spinel Co2ZnO4
functional: PBEsol, harmonic
lowest optical phonon at Γ (negative if imaginary) by PBEsol: 176 cm⁻¹
highest phonon at Γ without the LO shift by PBEsol: 698 cm⁻¹
lowest phonon among the waves that double the cell (negative if imaginary) by PBEsol: 107 cm⁻¹
most imaginary phonon (negative, or 0 if there is none) by PBEsol: 0 cm⁻¹
top of the phonon spectrum by PBEsol: 698 cm⁻¹
mean phonon frequency by PBEsol: 424 cm⁻¹
observed: Co2ZnO4 (Fd-3m): highest zone-centre phonon = 717.8 cm⁻¹ (film, resonance Raman)

Rb4N8I2 (No. 38), element: N
functional: PBEsol, harmonic
lowest optical phonon at Γ (negative if imaginary) by PBEsol: 30 cm⁻¹
highest phonon at Γ without the LO shift by PBEsol: 2078 cm⁻¹
lowest phonon among the waves that double the cell (negative if imaginary) by PBEsol: 15 cm⁻¹
most imaginary phonon (negative, or 0 if there is none) by PBEsol: 0 cm⁻¹
top of the phonon spectrum by PBEsol: 2098 cm⁻¹
mean phonon frequency by PBEsol: 386 cm⁻¹